formula & symmetry & theory & result & measured \\
\hline
spinel silicon nitride & - & vdW-DF-cx & theoretical minimum vertical gap between the valence and conduction bands 3.39 eV & band gap = 5.05 eV (γ, spinel, direct) \\
rhombohedral samarium & - & vdW-DF2 & average volume per atom 36 Å³/atom & volume = 33.12 Å³/atom (diffraction) \\
HfRh3 intermetallic & Pm-3m, no. 221 & DFT (LDA) & a-axis length 3.864 Å & a = 3.911 Å (Cu3Au type) \\
Ca2N & R-3m & LAK & a-axis length 3.609 Å; unit cell dimension c 19.364 Å & a = 3.62 Å \\